KH2C10O8S4 (P-1): theory against experiment

### Volume
| source | value | notes |
|---|---|---|
| r2SCAN meta-GGA | 13.8 Å³/atom | calculated |
| lab | 13.72 Å³/atom | 293 K, diffraction |